DFT results

Hf-Nb-Mo compound HfNb₂Mo in No. 71
functional: PBEsol+DMFT
largest local d moment surviving at long times in the paramagnet: 0.127 μ_B
maximum short-time (τ = 0) d-shell moment: 1.742 μ_B
ratio of the quasiparticle effective mass to the band mass: 1.095

ZnP₂ (zinc diphosphide) in No. 164
functional: DFT (LDA)
B_0: 98 GPa
observed: ZnP2 (P43212): bulk modulus 62.91 GPa (listed as experimental)

MnAu2Ga in Fm-3m
functional: r2SCAN+SOC
magnetic moment per atom: 1.07 Bohr magnetons per atom

Ti-Ru-Al compound Ti₃RuAl₂ in No. 123
functional: DFT (PBEsol)
volume per atom: 15.2 Å³ per atom

NaPt₂S₃ (sodium platinum sulfide) in No. 166
functional: r2SCAN+SOC
E_form: -0.73 eV/atom

La₃SnO (lanthanum tin oxide) in No. 221
functional: DFT (r2SCAN)
frequency of the lowest Γ-point optical mode (negative values denote imaginary frequencies): 95.56 cm-1

Mg₂Sc₃AlO₈ (magnesium scandium aluminum oxide) in No. 166
functional: DFT (r2SCAN)
ρ_calc: 3.545 g/cm3
average nearest-neighbor distance: 1.987 Å
lattice constant a: 6.120 Å
unit-cell parameter c: 14.66 Å
Sc-site bond length averaged over the 6 nearest neighbours: 2.096 Å

Cs₂HfCl₄Br₂ in No. 139
functional: DFT (PBEsol)
remark: without LO-TO splitting
highest phonon wavenumber at q = 0 (without LO–TO splitting): 305 cm-1